DFT results

Crystal	Symmetry	System	observed	Functional	Remark	Volume [Å³ per atom]
monoclinic Ta2CoNiSi4 (tantalum cobalt nickel silicide)	#6	-	-	r2SCAN+rVV10	-	12.9
tetragonal Sc4ZrFe5 intermetallic	#123	pressurized to 6 GPa	-	r2SCAN meta-GGA	doubtful: the run may have ended in a false, metastable or unconverged electronic or spin state	15.3
alpha-As2Te3	C2/m	-	volume 28.45 Å³/atom (diffraction)	r2SCAN+D3(BJ)	-	29.0
V5Pt3	P-4m2	-	-	PET-MAD-S 1.6 (machine-learned potential)	-	14.0
monoclinic BeAs2 (beryllium arsenide)	#15	pressurized to 12 GPa	-	HSE06 hybrid DFT	-	16.6
rhombohedral Sc3InAlN5 (scandium indium aluminum nitride)	#160	(10-10) biaxial strain, ε = -0.75%	-	DFT (PBEsol)	-	10.8
As4N6O	Pnnm	-	-	HSE06 hybrid DFT	-	15.9
tetragonal Ba2Pd4AuP3 (barium palladium gold phosphide)	#115	-	-	HSE06 hybrid DFT	-	19.8
orthorhombic Ge5Si4C	#44	pressurized to 5 GPa	-	r2SCAN meta-GGA	-	18.3
tetragonal LaIr2GaSi (lanthanum iridium gallium silicide)	#107	-	-	DFT (PBEsol)	-	17.8
tetragonal silicon(IV) sulfide (SiS2)	#122	pressurized to 6 GPa	SiS2 (I-42d) at ambient pressure: volume 21.34 Å³/atom (diffraction)	DFT (PBEsol)	-	18.4
cubic HfAgZn2 intermetallic	#225	-	-	vdW-DF-cx	-	16.0
rhombohedral MgZnSeTe	#160	-	-	DFT (PBEsol)	-	27.4
triclinic C4H10N4S2	#2	pressurized to 4 GPa	-	r2SCAN+D3(BJ)	-	8.2
monoclinic W2HfS5Te	#8	-	-	HSE06+D3	-	20.9
monoclinic TiPtS2Se2	#6	-	-	rev-vdW-DF2	-	20.6
hexagonal TiCo7 intermetallic	#187	(0001) biaxial strain, ε = -0.75%	-	SevenNet-0 (machine-learned potential)	-	11.1
tetragonal Nb3ZnIn2 intermetallic	#123	-	-	DFT (PBEsol)	-	17.8
Cu2CdSiTe4	Ama2	-	-	PET-OMat-S (machine-learned potential)	-	28.8
monoclinic cobalt digermanide (CoGe2)	#12	(001) biaxial strain, ε = +2%	-	r2SCAN meta-GGA	-	14.6
wadsleyite (dimagnesium silicate)	#74	-	volume 9.61 Å³/atom (diffraction)	MACE-MPA-0 (machine-learned potential)	-	10.0
KNiO6I	P312	-	-	DFT-LDA	-	13.9
orthorhombic SbNiO3	#62	-	-	DFT (PBEsol)	not the ground state; doubtful	10.6
trigonal NaPdAu3C6N6	#149	pressurized to 8 GPa	-	r2SCAN meta-GGA	-	13.9
monoclinic InGaAl8As4P6	#6	(001) biaxial strain, ε = +0.75%	-	PET-OMAD-S (machine-learned potential)	-	22.1
rhombohedral SnSi8C	#160	pressurized to 6 GPa	-	GFN1-xTB (tight binding)	-	19.3
orthorhombic AgHgSI	#51	(001) biaxial strain, ε = +1.6%	unstrained AgHgSI (Pmma): volume 29.06 Å³/atom (diffraction)	SCAN	-	29.7
orthorhombic BiH3 (bismuth hydride)	#40	-	-	PBEsol+D3(BJ)	-	15.2
Mo3Sb7	Im-3m	+1% uniaxial strain along [001]	-	DFT (PBEsol)	-	21.8
cubic TiCoCuNi intermetallic	#216	-	-	r2SCAN meta-GGA	doubtful: a missing or small moment may come from starting with too little spin, or none	11.8
rhombohedral PbLaPSe	#160	-	-	MACE-MPA-0+D3(BJ) (machine-learned potential)	-	28.1
orthorhombic BaCoO2 (barium cobalt oxide)	#67	-	BaCoO2 (P3121): volume 16.62 Å³/atom (diffraction)	SevenNet-0 (machine-learned potential)	-	15.7